Computed values

Q: What does PBEsol give for theta-Al₂O₃ ((001) in-plane biaxial strain of -2%)?
A: The volume is 9.2 A^3/atom.
When unstrained Al2O3 (C2/m) is measured, the volume is 9.37 Å³/atom (diffraction).

Task: estimate the PBEsol result for ZrNiGeSi (Pmn2₁).
Answer: ρ(300 K) 56.2 μΩ-cm

Task: estimate the r²SCAN result for palmierite-type Ba₃V₂O₈ (external pressure of 4 GPa).
Answer: cell parameter a 5.683 Å, cell parameter along the c axis 21.16 Å, ρ 5.402 g/cm^3, mean nearest-neighbour distance 1.916 Å, shortest bond length from Ba to its first coordination sphere 2.584 Å and longest Ba–X distance (X = first-shell neighbor) 2.899 Å
In the lab, Ba3V2O8 (R-3m) at ambient pressure shows a = 5.78, c = 21.34 Å (single crystal, 298 K). In the lab, Ba3V2O8 (hexagonal, R-3m) at ambient pressure shows a density of 5.14 g/cm³ (298 K).

Q: What does optB88-vdW give for PtAl₇ (P2/m)?
A: The volume is 16.0 A^3/atom.

Q: What does MACE-MPA-0 (machine-learned potential) give for ZnCdO₄ (P2₁/c)?
A: The volume is 11.5 A^3/atom.

Task: estimate the PBEsol+U result for TiO₂ (Fd3̄m).
Answer: volume 24.5 A^3/atom
When TiO2 (P42/mnm) is measured, the volume is 10.39 Å³/atom (300 K, diffraction).

Task: estimate the r²SCAN result for LaPtZn (P6̄m2).
Answer: softest optical mode frequency at q = 0 (negative if unstable) 68.21 cm⁻¹

Q: What does PBEsol give for Na5BrI4 (I4/mmm)?
A: The volume is 31.6 A^3/atom.

Q: What does PBEsol give for TaIr (Cmcm)?
A: The total energy with respect to the P4/mmm structure is 31.17 meV/atom, the Hill-averaged Poisson ratio is 0.348, the longitudinal sound velocity vl (polycrystalline) is 4.614 km s⁻¹, the transverse sound velocity vt of the polycrystalline aggregate is 2.229 km s⁻¹ and the Debye temperature ΘD from the average sound velocity is 295.3 K.

Q: What does HSEsol give for Rb2TlPO4 (I-42m)?
A: The calculated minimum vertical band gap is 4.581 eV and the hole conductivity effective mass (directional harmonic mean) is 2.752 m_0.

Q: What does HSE06 give for TiAuZn (P4mm)?
A: The net spin moment is 0.35 μ_B/atom.

Task: estimate the HSE06 result for Pb₄CdSTe₄ (R3̄m) ((0001) in-plane biaxial strain of -0.8%).
Answer: out-of-plane strain ε⊥ for the (0001) orientation 0.827 %

Q: What does HSE06 give for TiNbCN (P3̄m1)?
A: The density of electronic states g(E) within roughly 0.2 eV on either side of the Fermi level is 0.200 states/eV per atom.

Task: estimate the r²SCAN result for NiCo3 (Pmmm).
Answer: ΔEf -0.01 eV/atom

Q: What does AM05 give for Pd5ZnAs (P4/mmm) (on the lattice of Pd5ZnP)?
A: The density of electronic states g(E) within roughly 0.2 eV on either side of the Fermi level is 0.402 states/eV per atom.

Task: estimate the HSE06 result for Ta₃Sn (P4/mmm).
Answer: calculated electronic band gap 0.00 eV
Measurements on Ta3Sn (A15, Pm-3n) find a band gap of 0 eV (a metal, no gap).